Calculated properties

Crystal	Space group	System	experiment	Method	Remark	Result
monoclinic tantalum tin selenide TaSnSe₄	#10	point defect Bi_Sn, 1 in every 4 substituted	-	optB88-vdW	-	DOS within ~0.4 eV of E_F 0.336 states/eV per atom
monoclinic Pt₃Se₄Te₂	#12	-	-	DFT-PBEsol	doubtful: it relaxed to a cell whose proportions differ from the given one's by over 8%	wavenumber of the lowest-lying optical phonon at the Brillouin zone centre (negative if imaginary) 61.79 cm⁻¹
tetragonal rubidium potassium chloride RbKCl₂(110)	#123	13.1-Å-thick slab	-	DFT-PBE	-	theoretical energy gap 4.75 eV
orthorhombic Hf-Ti-Ni-Al compound Hf₃Ti₃NiAl₂	#38	-	-	SCAN	doubtful: it includes the strain energy of another functional's geometry	formation energy per atom -0.33 eV per atom
rhombohedral lead tin selenide Pb₄SnSe₅(112̄0)	#166	8.6-Å-thick slab	-	BLYP	doubtful: it includes the strain energy of another functional's geometry	γ_surf 0.08 J/m^2
hexagonal tantalum tungsten telluride TaWTe₄	#187	neutral point defect V_W, supercell of 24 atoms	-	rev-vdW-DF2	-	mean outward relaxation of the nearest neighbours around the defect -0.064 Å; max. displacement of host atoms 0.139 Å
monoclinic Al₄GeO₈(001)	#12	15.1-Å-thick slab	-	DFT-PBEsol	-	valence band maximum below the vacuum level 6.69 eV
ZrTiN2	Pm	Mo substituting for Ti (site 1 of 3), 1 in 6	-	PET-OMat-S (machine-learned potential)	-	substitution energy 2.75 eV
zircon-type HfSiO₄(110)	-	4.6-Å-thick slab	bulk HfSiO4 (amorphous): band gap 6.0 eV	DFT (LDA)	-	theoretical energy gap 3.89 eV
cubic Nb	#229	-	-	SCAN	-	DOS within ~0.2 eV of E_F 1.397 states/eV per atom; mean Fermi velocity ⟨v_F⟩ 6.073 10⁵ m/s
AuCuFe2Bi2	-	(001) film, about 8 Å thick	-	DFT-PBEsol	-	theoretical energy gap 0.00 eV
SiO₂	-	(0001)-cut slab, thickness ≈ 7 Å, Se substituted for the outermost O	-	DFT-PBEsol	-	mean nearest-neighbour distance 1.696 Å; z_max − z_min of the atomic positions 8.250 Å; distance from a substituted site to the nearest host atom in the film 2.075 Å
NaBiS2	Fdd2	-	-	DFT (LDA)	doubtful	formation energy per atom -0.88 eV per atom
fcc Au(111)	-	12.0-Å-thick slab	bulk Au (Fm-3m): band gap 0 eV (a metal, no gap)	DFT (LDA)	-	theoretical energy gap 0.00 eV
orthorhombic Cs₃HF₂(001)	#71	19.2-Å-thick slab	-	DFT-PBEsol	-	theoretical minimum vertical band gap 2.827 eV
Sn2BrI3	P3m1	neutral Sn vacancy (next to 6 I), 24-atom cell, from the pure elements	-	PBE+D3(BJ)	-	E_form 2.26 eV
tetragonal strontium titanium tin oxide Sr₂TiSnO₆	#123	-	-	DFT (LDA)	doubtful: it includes the strain energy of another functional's geometry	formation energy per atom -3.04 eV per atom
orthorhombic strontium phosphide Sr₃P₄(010)	#43	12.9-Å-thick slab	-	PBE0@PBE	-	valence band maximum below the vacuum level 3.96 eV
ferroelectric NaNO₂	-	point defect F_O, 1 in every 16 substituted	-	DFT (LDA)	-	M_tot per cell 1 μB; maximum local spin moment 0.707 μB
In3NP2	P3m1	(11-20) surface, 7.9 Å film	-	r2SCAN+D4	-	γ_surf 0.65 J/m^2
orthorhombic GaIn₂NAs₂(100)	#44	7.7-Å-thick slab	-	DFT-PBEsol	-	theoretical minimum vertical band gap 0.789 eV
YSc2AlN4	Pmmm	O substituting for N (next to 2 Al and 4 Sc), 1 in 16	-	DFT-PBEsol	doubtful: it includes the strain energy of another functional's geometry	substitution energy -3.14 eV
cubic Pb₄TeS₃	#221	-	-	DFT-PBE	doubtful: the cell and its end members may not have kept one structure	energy of mixing ΔE_mix (reference states: PbS and PbTe, both in space group Fm3̄m) 71.49 meV atom⁻¹
orthorhombic BiBaO₂Cl(100)	#63	11.6-Å-thick slab	bulk BiBaO2Cl (Cmcm): band gap 3.71 eV (powder, UV-vis diffuse reflectance)	PBEsol+D3(BJ)	-	theoretical energy gap 1.83 eV